PbNb2S4 [R-3m] / r2SCAN+rVV10 / cell volume per atom: 20.7 A^3/atom
ordered AlSb0.25As0.75 [P6_3mc] / r2SCAN+rVV10 / cell volume per atom: 24.2 A^3/atom
Sr5Pt6Ga6 [Im-3m] / DFT (r2SCAN) / cell volume per atom: 22.1 A^3/atom
BaNi4O8 [R-3m] / hybrid DFT (HSE06) / cell volume per atom: 13.5 A^3/atom
LaOI [I4/mmm] / DFT (r2SCAN) / cell volume per atom: 31.1 A^3/atom [experiment: LaOI (P4/nmm): volume = 26.12 Å³/atom (diffraction)]
Hf8TiGe15O48 [P1], without spin polarization / DFT (r2SCAN) / cell volume per atom: 14.1 A^3/atom
Cs2LiGaAs2 [Ibam] / optB86b-vdW / cell volume per atom: 28.8 A^3/atom
Na3TaF8 [C2/c] / DFT (r2SCAN) / cell volume per atom: 12.1 A^3/atom [experiment: volume = 12.42 Å³/atom (diffraction)]